Computed values

CoNiIn6 in P4/mmm, no. 123 / DFT-PBEsol / enthalpy of formation: 0.05 eV/atom
Hf4TeSe3 in Cc, no. 9, Cc configuration, 50% heteroatomic pairs / PET-MAD-S 1.6 (machine-learned potential) / enthalpy of formation: -1.10 eV/atom
SmTlTe2 in R-3m, no. 166 / rMS-RPBEl (remark: doubtful: it includes the strain energy of another functional's geometry) / enthalpy of formation: -0.97 eV/atom
Ni3Cu3Ga2 in Pmmm, no. 47 / DFT (LDA) (remark: doubtful: it includes the strain energy of another functional's geometry) / enthalpy of formation: -0.27 eV/atom
Ba3SrMg4 in P4/mmm, no. 123 / WC (remark: doubtful: it includes the strain energy of another functional's geometry) / enthalpy of formation: -0.06 eV/atom
Rb5AgAs2 in R-3m, no. 166 / PET-OMat-S+D3(BJ) (machine-learned potential) / enthalpy of formation: -0.32 eV/atom
Mg2PdAl in P63/mmc, no. 194 / DFT-PBEsol / enthalpy of formation: -0.50 eV/atom
MgFe6As4 in P-6m2 / DFT-r2SCAN (remark: doubtful: it includes the strain energy of another functional's geometry) / enthalpy of formation: 0.05 eV/atom
La2C2N4ClF in Pm, no. 6 / DFT-r2SCAN / enthalpy of formation: -1.70 eV/atom
CaB2S4 in I4/m, no. 87 / DFT-HSE06 (remark: doubtful: it includes the strain energy of another functional's geometry) / enthalpy of formation: -0.95 eV/atom
Gd2TaNbO8 in P2, no. 3 / DFT-PBEsol / enthalpy of formation: -3.30 eV/atom
U2Rh2Ga in P4/mbm, no. 127 / PET-OMat-S (machine-learned potential) / enthalpy of formation: -0.43 eV/atom
Li2InGaSe2Te2 in C2, no. 5 / DFT-PBEsol / enthalpy of formation: -0.71 eV/atom
Sc2Pt8P in P4/mmm, no. 123 / OFR2 / enthalpy of formation: -0.95 eV/atom
MgAg2SnSe4 in I-4 / PBEsol+SOC / enthalpy of formation: -0.45 eV/atom
PdHF6 in C2/m, no. 12 / rev-vdW-DF2 / enthalpy of formation: -1.15 eV/atom
ScGaGe in Cmcm, no. 63 / DFT-r2SCAN / enthalpy of formation: -0.58 eV/atom
PtAu2AgIn2 in R3m, no. 160 / DFT-HSE06 (remark: doubtful: it includes the strain energy of another functional's geometry) / enthalpy of formation: -0.11 eV/atom
CaRhCl6 in R-3, no. 148 / DFT (LDA) (remark: doubtful: it includes the strain energy of another functional's geometry) / enthalpy of formation: -1.49 eV/atom
Ca2Lu3ScO8 in Cm, no. 8 / DFT (LDA) (remark: doubtful: it includes the strain energy of another functional's geometry) / enthalpy of formation: -3.74 eV/atom
CBr2S4 in Pna21, no. 33 / rMS-RPBEl (remark: doubtful: it includes the strain energy of another functional's geometry) / enthalpy of formation: 0.22 eV/atom
SnGeO3 in P21/m, no. 11 / DFT (LDA) (remark: doubtful: it includes the strain energy of another functional's geometry) / enthalpy of formation: -1.65 eV/atom
PbFCl-type gadolinium oxychloride / DFT-PBEsol / enthalpy of formation: -3.18 eV/atom [experiment: formation enthalpy = -980.7 kJ/mol (powder, average of published experimental values)]
LaY3Ag2 in P4/mmm, no. 123 / DFT-r2SCAN / enthalpy of formation: -0.21 eV/atom